Calculated properties

compound	space group	case	functional	remark	result	experiment
Zn2SeTe	No. 156	neutral tellurium-on-zinc antisite (TeZn) (next to 3 Se and 1 Te), 36-atom supercell	PBE0	-	theoretical largest gap near E_F 2.010 eV; theoretical E_gap (HOMO-LUMO) 2.010 eV	undoped ZnSe0.5Te0.5 (alloy, F-43m): band gap 2.12 eV
rhombohedral bismuth selenide	No. 166	antimony dopant on a bismuth site (SbBi), sublattice concentration 1/14	RS-DDH	-	theoretical largest gap near E_F 0.662 eV; theoretical E_gap (HOMO-LUMO) 0.662 eV	undoped Bi2Se3 (tetradymite, R-3m): band gap 0.27 eV (298 K)
CdCoC2O6	No. 148	chlorine dopant on an oxygen site (ClO), sublattice concentration 1/24	r2SCAN	-	theoretical largest gap near E_F 0.799 eV; theoretical E_gap (HOMO-LUMO) 0.000 eV	-
arsenic telluride (As2Te3)	No. 2	-	MS1	-	theoretical largest gap near E_F 0.409 eV; theoretical E_gap (HOMO-LUMO) 0.409 eV	As2Te3 (alpha, monoclinic, C2/m): band gap 0.46 eV
InAl4P4Sb	No. 160	neutral missing antimony atom (VSb), 40-atom supercell	DD-r²SCANH	-	theoretical largest gap near E_F 0.486 eV; theoretical E_gap (HOMO-LUMO) 0.486 eV; total magnetization of the cell 1 Bohr magnetons; maximum spin magnetic moment on a single atom 0.193 Bohr magnetons	-
M-type GdTaO4	C2/c	Cr substituting for Ta, 1 in 4	PBEsol	-	theoretical largest gap near E_F 1.497 eV; theoretical E_gap (HOMO-LUMO) 0.102 eV	-
ScCuSnS3	No. 36	-	SCAN0	-	theoretical largest gap near E_F 2.757 eV; theoretical E_gap (HOMO-LUMO) 2.757 eV	-
stannite-type copper cobalt germanium sulfide	-	-	evGW@r²SCAN	not the ground state	theoretical largest gap near E_F 0.293 eV; theoretical E_gap (HOMO-LUMO) 0.293 eV	-
Cu2ZnSiSe4	Pmn21	Au substituting for Cu, 1 in 8	HSE06	-	theoretical largest gap near E_F 1.554 eV; theoretical E_gap (HOMO-LUMO) 1.554 eV	Cu2ZnSiSe4 (Pmn21): band gap 2.35 eV (roughly, a direct gap, at room temperature, by electrolyte electroreflectance, on a single crystal)
SrSiO3	Pm-3m	neutral Sr-on-Si antisite, 40-atom cell	M11	doubtful: the moment doesn't fit the electron count, so bands are partly filled on this k-mesh	theoretical largest gap near E_F 8.372 eV; theoretical E_gap (HOMO-LUMO) 0.000 eV; total magnetization of the cell 0.500 Bohr magnetons; maximum spin magnetic moment on a single atom 0.045 Bohr magnetons	-
BeCdZn2S4	Cm	neutral Be vacancy (site 2 of 2), 32-atom cell	r²SCAN+D3(BJ)-ATM	-	theoretical largest gap near E_F 2.060 eV; theoretical E_gap (HOMO-LUMO) 0.064 eV	-
Ga5P3As2	Cm	Te substituting for As (site 2 of 2), 1 in 6	r2SCAN	-	theoretical largest gap near E_F 1.578 eV; theoretical E_gap (HOMO-LUMO) 0.000 eV	undoped GaAs0.4P0.6 (alloy, F-43m): band gap 2.1 eV (300 K)
zinc-blende SiGe	F-43m	Ru substituting for Si, 1 in 16	HLE16	-	theoretical largest gap near E_F 1.120 eV; theoretical E_gap (HOMO-LUMO) 1.120 eV	Si0.5Ge0.5 (alloy, amorphous): optical gap 1.45 eV (film, hydrogenated a-Si,Ge:H, about 50 at.% Ge, glow discharge, Tauc plot)
BeCu2SiS4	I-42m	Co substituting for Cu, 1 in 10	PBEsol	doubtful	theoretical largest gap near E_F 0.546 eV	-
InGa6P7	No. 1	-	HSE06	-	theoretical largest gap near E_F 2.295 eV; theoretical E_gap (HOMO-LUMO) 2.295 eV	-
Ba2V3O9	No. 4	bromine dopant on a vanadium site (Br_V) (site 2 of 3), sublattice concentration 1/6	HSE06	-	theoretical largest gap near E_F 3.126 eV; theoretical E_gap (HOMO-LUMO) 3.126 eV; total magnetization of the cell 2 Bohr magnetons; maximum spin magnetic moment on a single atom 0.821 Bohr magnetons	-